{"formula": "zinc cyanamide", "sg": "C2", "case": "zirconium-on-zinc substitution (Zr_Zn), sublattice concentration 1/8", "xc": "HSE", "computed widest gap near the Fermi level [eV]": 2.370, "computed gap between filled and empty levels [eV]": 2.370, "lab value": "undoped ZnCN2 (I-42d): band gap = 4.32 eV (indirect gap)"}
{"formula": "w-BN", "sg": "P63mc", "case": "Cl substituting for N, 4.17% Cl", "xc": "SCAN+rVV10", "remark": "doubtful: the moment doesn't fit the electron count, so bands are partly filled on this k-mesh", "computed widest gap near the Fermi level [eV]": 4.271, "computed gap between filled and empty levels [eV]": 0.000, "lab value": "undoped BN (hexagonal, P63/mmc): band gap = 5.96 eV (indirect)"}
{"formula": "ordered Ge0.5Si2.5N4", "sg": "I-4", "xc": "DD-r2SCANH", "computed widest gap near the Fermi level [eV]": 6.080, "computed gap between filled and empty levels [eV]": 6.080}
{"formula": "Zn3Hg3Se2Te4", "sg": "Pmm2", "case": "neutral antisite zinc on the mercury sublattice (Zn_Hg) (site 2 of 3), 24-atom supercell", "xc": "r2SCAN+D3(BJ)-ATM", "computed widest gap near the Fermi level [eV]": 0.412, "computed gap between filled and empty levels [eV]": 0.412}
{"formula": "copper metasilicate", "sg": "P21/m", "case": "rhenium-on-copper substitution (Re_Cu), sublattice concentration 1/6", "xc": "optPBE-vdW", "remark": "not the ground state; doubtful: the moment doesn't fit the electron count, so bands are partly filled on this k-mesh", "computed widest gap near the Fermi level [eV]": 0.641, "computed gap between filled and empty levels [eV]": 0.000, "lab value": "undoped CuSiO3 (dehydrated dioptase, R-3): band gap = 3.52 eV (powder, 300 K, UV-VIS reflectance)"}
{"formula": "potassium hexafluoroiridate(IV)", "sg": "P-3m1", "case": "cesium-on-potassium substitution (Cs_K), sublattice concentration 1/6", "xc": "HSE", "computed widest gap near the Fermi level [eV]": 2.524, "computed gap between filled and empty levels [eV]": 1.988, "net spin moment of the cell [μB]": 3, "largest spin moment on one atom [μB]": 0.797}
{"formula": "Pb3O4", "sg": "P42/mbc", "xc": "DFT-LDA", "computed widest gap near the Fermi level [eV]": 1.138, "computed gap between filled and empty levels [eV]": 1.138, "lab value": "band gap = 2.1 eV (n-type)"}
{"formula": "MgV2O6", "sg": "C2/c", "case": "In substituting for Mg, 1 in 4", "xc": "rMS-RPBEl", "computed widest gap near the Fermi level [eV]": 2.874, "computed gap between filled and empty levels [eV]": 0.000}
{"formula": "ordered Ga0.75Al0.25P", "sg": "P-1", "xc": "DFT-LDA", "computed widest gap near the Fermi level [eV]": 0.594, "computed gap between filled and empty levels [eV]": 0.594}
{"formula": "ordered Sc0.75In0.125Al0.125N", "sg": "P-42m", "case": "neutral scandium vacancy defect (Vac_Sc) (site 2 of 3), 32-atom supercell", "xc": "LAK", "remark": "doubtful: the cell, or its vacuum, may be too small for this result", "computed widest gap near the Fermi level [eV]": 1.198}
{"formula": "ordered In0.8Ga0.2P0.4As0.6", "sg": "P1", "case": "neutral arsenic vacancy defect (Vac_As) (site 3 of 3), 30-atom supercell", "xc": "HSE", "computed widest gap near the Fermi level [eV]": 0.613, "computed gap between filled and empty levels [eV]": 0.000}
{"formula": "Pb7S5SeTe", "sg": "Imm2", "xc": "SCAN", "computed widest gap near the Fermi level [eV]": 0.397, "computed gap between filled and empty levels [eV]": 0.397}
{"formula": "GeSiN2O", "sg": "Pc", "case": "phosphorus-on-nitrogen substitution (P_N) (site 1 of 4), sublattice concentration 1/16", "xc": "HSE", "computed widest gap near the Fermi level [eV]": 3.491, "computed gap between filled and empty levels [eV]": 3.491}
{"formula": "yttrium oxyorthogermanate", "sg": "C2/c", "case": "selenium-on-germanium substitution (Se_Ge), sublattice concentration 1/4", "xc": "DD-RSH-CAM", "computed widest gap near the Fermi level [eV]": 6.389, "computed gap between filled and empty levels [eV]": 6.389}
{"formula": "Pb7S2Te5", "sg": "P-1", "xc": "HSE", "computed widest gap near the Fermi level [eV]": 1.019, "computed gap between filled and empty levels [eV]": 1.019}
{"formula": "Mg2CdZn2Se5", "sg": "P1", "case": "neutral Se vacancy (next to 4 Mg), 30-atom cell", "xc": "rVV10", "computed widest gap near the Fermi level [eV]": 1.064, "computed gap between filled and empty levels [eV]": 1.064}
{"formula": "LN", "sg": "Pm", "xc": "HSE", "computed widest gap near the Fermi level [eV]": 3.400, "computed gap between filled and empty levels [eV]": 3.400, "lab value": "LiNbO3 (R3c): optical gap = 3.9 eV (single crystal)"}
{"formula": "Ge6SSeTe4", "sg": "P3m1", "xc": "HSE", "computed widest gap near the Fermi level [eV]": 0.626, "computed gap between filled and empty levels [eV]": 0.626}
{"formula": "Pb2Cd2S3Te", "sg": "P1", "xc": "HSE", "computed widest gap near the Fermi level [eV]": 1.160, "computed gap between filled and empty levels [eV]": 1.160}
{"formula": "ordered GaTe0.125Se0.75S0.125", "sg": "P3m1", "xc": "HSE06+D3(BJ)", "computed widest gap near the Fermi level [eV]": 1.250, "computed gap between filled and empty levels [eV]": 1.250}
{"formula": "Tl2AgNaF6", "sg": "R3", "case": "bromine-on-fluorine substitution (Br_F) (2-fold site), sublattice concentration 1/18", "xc": "HSE", "computed widest gap near the Fermi level [eV]": 3.346, "computed gap between filled and empty levels [eV]": 3.346}
{"formula": "Ga2Al2P3As", "sg": "P1", "case": "neutral As-on-P antisite (site 5 of 6), 32-atom cell", "xc": "MN12-SX", "computed widest gap near the Fermi level [eV]": 2.038, "computed gap between filled and empty levels [eV]": 2.038}
{"formula": "Ga3Al2P2As3", "sg": "Cm", "xc": "HSE", "computed widest gap near the Fermi level [eV]": 2.100, "computed gap between filled and empty levels [eV]": 2.100}
{"formula": "ordered In0.25Ga0.75Te0.25Se0.75", "sg": "P1", "xc": "optB88-vdW", "computed widest gap near the Fermi level [eV]": 0.528, "computed gap between filled and empty levels [eV]": 0.528}
{"formula": "MgCd2ZnS4", "sg": "R3m", "xc": "r²SCAN", "computed widest gap near the Fermi level [eV]": 1.995, "computed gap between filled and empty levels [eV]": 1.995}
{"formula": "NiWO4", "sg": "P2/c", "xc": "HSE", "remark": "not the ground state", "computed widest gap near the Fermi level [eV]": 3.641, "computed gap between filled and empty levels [eV]": 3.641, "largest spin moment on one atom [μB]": 1.757, "lab value": "optical gap = 3.0 eV (from a Tauc plot that assumes an indirect gap, at room temperature, by optical absorption, on a platelet of compacted powder), ordered moment = 2.25 μB (for Ni, by neutron diffraction, on a single crystal)"}
{"formula": "YTeBr", "sg": "Pmmn", "xc": "HSE06+D3(BJ)", "computed widest gap near the Fermi level [eV]": 1.992, "computed gap between filled and empty levels [eV]": 1.992}
{"formula": "BiAg2NaBr6", "sg": "R3", "xc": "SOGGA11-X", "computed widest gap near the Fermi level [eV]": 5.395, "computed gap between filled and empty levels [eV]": 5.395}
{"formula": "Sn2Pb3SeTe4", "sg": "Cm", "case": "phosphorus-on-tellurium substitution (P_Te) (site 2 of 4), sublattice concentration 1/12", "xc": "TASK", "computed widest gap near the Fermi level [eV]": 0.827, "computed gap between filled and empty levels [eV]": 0.000}
{"formula": "Hf3ZrO8", "sg": "I-42m", "xc": "DFT-LDA", "computed widest gap near the Fermi level [eV]": 4.336, "computed gap between filled and empty levels [eV]": 4.336}
{"formula": "tetragonal perovskite PTO", "xc": "r2SCAN0", "computed widest gap near the Fermi level [eV]": 4.081, "computed gap between filled and empty levels [eV]": 4.081}
{"formula": "InZn3ScO6", "sg": "R3m", "xc": "BEEF-vdW", "computed widest gap near the Fermi level [eV]": 1.552, "computed gap between filled and empty levels [eV]": 1.552}